DFT results

Compound, Space group, System, Functional, Average volume per atom [A^3/atom], observed
GdY3Al4O12, Pm, -, r2SCAN, 10.2, -
Ga4Al3InAs6Bi2, Cm, -, r2SCAN, 25.6, -
Ti2ScN, R3m, -, PBEsol, 14.7, -
Nb3W2Mo3, Immm, -, r²SCAN+rVV10, 16.4, -
Cr2FeN, P63/mmc, -, PET-OMat-S (machine-learned potential), 10.0, -
B7N3P3As, Imm2, -, HSE06, 9.2, -
Pd2MnGa, Fm-3m, -, WC, 14.3, -
Ru4Si3Ge, R3, [1-100] axis strained uniaxially by -2.4%, HSE06, 13.0, -
Ti2SiWC4, P3m1, -, MACE-MPA-0 (machine-learned potential), 12.3, -
KBe2F5, C2, -, HSE06, 13.8, -
Hg6S4SeTe, P3m1, [11-20] axis strained uniaxially by -1%, r2SCAN, 28.2, -
InSbS2, P4/mmm, -, GAM, 25.3, -
Sb2As2Te3, Pm, at 1.5 GPa, rev-vdW-DF2, 28.1, -
C34H16, P21/c, -1.5% biaxial strain in the (001) plane, r²SCAN+D3(BJ), 8.9, "unstrained C34H16 (P21/c): volume 9.23 Å³/atom (100 K, diffraction)"
GaBN2, R3m, -, optB88-vdW, 8.9, -
Ru7Pt, Fmm2, +1% uniaxial strain along [010], PET-MAD-S 1.6 (machine-learned potential), 13.8, -
Hg3S2Se, R3m, -, r2SCAN, 27.2, -
Rh4CuAl5, P4/mmm, -1.2% biaxial strain in the (001) plane, r2SCAN, 13.0, -
TiRh6Ga, P4/mmm, -, PET-OMat-S (machine-learned potential), 14.2, -
ReF6, R-3, -, vdW-DF2, 13.0, -
C18H10F2N2O4, P-1, at 1 GPa, r²SCAN+D3(BJ), 9.4, "C18H10F2N2O4 (P-1) at ambient pressure: volume 10.92 Å³/atom (293 K, diffraction)"
Ca2BiTaO6, C2/m, -, SCAN, 13.9, -
Al6AsP5, Cm, -, r2SCAN, 20.9, -
Li5HF4, C2/m, -, r2SCAN, 7.9, -
Ti, Pm-3n, -, PET-OMat-S (machine-learned potential), 17.3, Ti (P63/mmc): volume 17.66 Å³/atom (diffraction)
Fe3Cu4, R3, -, EAM (force field), 11.9, -
CaHfO3, P63/mmc, -, r2SCAN, 14.0, -
AgZnAs, P63mc, -, PBEsol, 19.8, -
C16H6Cl2N4, P21/c, -, PET-OMAD-S+D3(BJ) (machine-learned potential), 10.8, "volume 11.69 Å³/atom (296 K, diffraction)"
Cd2BiSbO6, R-3, -, PBEsol, 13.8, -
NaTaF6, Fm-3m, "(111) biaxial strain, ε = +2%", r2SCAN, 18.2, -
Bi2Se2Te, R3m, +1% biaxial strain in the (0001) plane, r²SCAN+D3(BJ), 31.1, unstrained Bi2Se2Te (R-3m): volume 29.43 Å³/atom (diffraction)